{"formula": "B₂NAs", "sg": "P4̄m2", "case": "-0.8% [001] uniaxial strain", "xc": "GFN1-xTB (tight binding)", "volume [Å³ per atom]": 9.5}
{"formula": "Hf2InAlC", "sg": "P4/mmm", "xc": "DFT-r2SCAN", "density of states within about 0.2 eV of the Fermi level [states/eV per atom]": 0.539, "Drude plasma energy (mean over directions) [eV]": 4.922, "Drude plasma energy (in the basal plane) [eV]": 4.796, "Drude plasma energy (along c) [eV]": 5.164, "resistivity times mean free path, ρλ (mean over directions) [10⁻¹⁶ Ω m²]": 11.80, "resistivity times mean free path, ρλ (in the basal plane) [10⁻¹⁶ Ω m²]": 12.83}
{"formula": "AgCd2AlTe4", "sg": "I-42m", "case": "at 6 GPa", "xc": "DFT-r2SCAN", "volume [Å³ per atom]": 29.6}
{"formula": "scheelite-type hafnium germanate", "case": "+1.2% [100] uniaxial strain", "xc": "DFT-r2SCAN", "volume [Å³ per atom]": 10.4, "observed": "unstrained HfGeO4 (I41/a): volume 10.34 Å³/atom (diffraction)"}
{"formula": "TiHfSi", "sg": "P4/nmm", "case": "+2.4% [110] uniaxial strain", "xc": "r2SCAN+SOC", "density of states within about 0.2 eV of the Fermi level [states/eV per atom]": 0.770, "energy relative to the unstrained cell [meV/atom]": 6.313, "uniaxial stress, positive in tension [GPa]": 5.053}
{"formula": "CuAgNiCo", "sg": "Pmm2", "xc": "DFT-HSE06", "density of states within about 0.2 eV of the Fermi level [states/eV per atom]": 0.279, "spin polarisation near the Fermi level [%]": -24.72, "largest spin moment on one atom [μB]": 2.279}
{"formula": "InScK₂Cl₆", "sg": "R3̄", "xc": "DFT-PBEsol", "remark": "doubtful", "hole mass (harmonic mean over directions) [m_e]": 1.013}
{"formula": "Cu₂YLa", "sg": "Amm2", "case": "same cell size and shape as LaYPd₂", "xc": "DFT-HSE06", "density of states within about 0.2 eV of the Fermi level [states/eV per atom]": 0.684, "mean Fermi velocity [10⁵ m/s]": 3.377}
{"formula": "Ga₂Na₂Se₃Te", "sg": "C2", "xc": "DFT-PBEsol", "formation energy [eV per atom]": -0.75}
{"formula": "Ag₂KCsO₄", "sg": "C2", "xc": "DFT-PBEsol", "remark": "without LO-TO splitting", "highest zone-center phonon frequency [cm⁻¹]": 588}
{"formula": "ScMgNO", "sg": "P4/mmm", "case": "ε = +2.4% along [001], all other strain components zero", "xc": "WC", "energy relative to the unstrained cell [meV/atom]": 5.976, "uniaxial stress, positive in tension [GPa]": 7.012}
{"formula": "Pd₃CoNb₂", "sg": "C2", "xc": "DFT-r2SCAN", "volume [Å³ per atom]": 14.9}
{"formula": "PtCsO₆I", "sg": "P312", "xc": "DFT-r2SCAN", "density [g/cm³]": 5.711, "mean distance to the nearest neighbour [Å]": 2.050, "lattice constant a [Å]": 5.193, "lattice constant c [Å]": 6.858, "mean distance from the Cs site to its 6 nearest neighbours [Å]": 3.040}
{"formula": "Er₃CdN", "sg": "Pm3̄m", "xc": "DFT-HSE06", "density of states within about 0.2 eV of the Fermi level [states/eV per atom]": 0.323, "spin polarisation near the Fermi level [%]": -31.75, "largest spin moment on one atom [μB]": 3.002}
{"formula": "rhombohedral BaBiO3", "sg": "R-3", "xc": "MACE-MPA-0 (machine-learned potential)", "volume [Å³ per atom]": 17.2, "observed": "volume 16.58 Å³/atom (diffraction)"}
{"formula": "TiZrMoIr", "sg": "F-43m", "xc": "DFT-r2SCAN", "volume [Å³ per atom]": 16.5}
{"formula": "Hg₂MgSe₂Te", "sg": "Imm2", "xc": "DFT-r2SCAN", "volume [Å³ per atom]": 30.5}
{"formula": "AuNbTi", "sg": "P3̄m1", "xc": "PET-OMAD-S (machine-learned potential)", "volume [Å³ per atom]": 16.5}
{"formula": "Rh₃Ru", "sg": "I4/mmm", "xc": "DFT-r2SCAN", "resistivity from phonons at 300 K (in the basal plane) [μΩ cm]": 7.482, "resistivity from phonons at 300 K (along c) [μΩ cm]": 8.843, "electron-phonon coupling constant λ": 0.522, "electrons' mean free path at 300 K [nm]": 5.661}
{"formula": "ZnPtRuZr", "sg": "Pmmm", "xc": "SevenNet-l3i5 (machine-learned potential)", "bulk modulus [GPa]": 191}
{"formula": "BaSrZrS4", "sg": "P21/m", "xc": "DFT-r2SCAN", "mean electron effective mass [electron masses]": 0.70}
{"formula": "Cu₃RuY₄", "sg": "P4/mmm", "xc": "PET-OMat-S (machine-learned potential)", "bulk modulus [GPa]": 78}
{"formula": "Al₄InP₃As₂", "sg": "Imm2", "case": "-3.6% equibiaxial strain in (001)", "xc": "GFN1-xTB (tight binding)", "lowest optical phonon at the zone centre (negative if imaginary) [cm⁻¹]": 45.71}
{"formula": "Pt₃Ni₂Co₄", "sg": "C2/m", "xc": "EAM (force field)", "bulk modulus [GPa]": 189}
{"formula": "NbCu₃S₂Te₂", "sg": "Cmm2", "xc": "DFT-PBEsol", "volume [Å³ per atom]": 22.5}
{"formula": "AlAg₂Y", "sg": "Fm3̄m", "xc": "DFT-r2SCAN", "electron-phonon coupling constant λ": 0.544, "electrons' mean free path at 300 K [nm]": 6.221}
{"formula": "FeB₂O₄", "sg": "C2/c", "xc": "DFT-PBEsol", "remark": "not the ground state", "volume [Å³ per atom]": 7.9}
{"formula": "Bi₂Pd₈PtNi", "sg": "C2/m", "case": "under 3 GPa", "xc": "PET-MAD-S 1.6 (machine-learned potential)", "lowest optical phonon at the zone centre (negative if imaginary) [cm⁻¹]": 67.21}
{"formula": "emplectite (BiCuS₂)", "case": "under 1.5 GPa", "xc": "PET-MAD-S 1.6 (machine-learned potential)", "volume [Å³ per atom]": 21.4, "observed": "BiCuS2 (Pnma) at ambient pressure: volume 21.85 Å³/atom (diffraction)"}
{"formula": "ZnPd₇", "sg": "I4/mmm", "xc": "DFT-PBEsol", "formation energy [eV per atom]": -0.17}
{"formula": "Al₂Cd₃MgCa₆", "sg": "I4mm", "xc": "SevenNet-0 (machine-learned potential)", "lowest optical phonon at the zone centre (negative if imaginary) [cm⁻¹]": -77.77}
{"formula": "HfIr2Ga", "sg": "I4/mmm", "case": "-1.6% biaxial strain in the (001) plane", "xc": "DFT-PBEsol", "volume [Å³ per atom]": 15.2}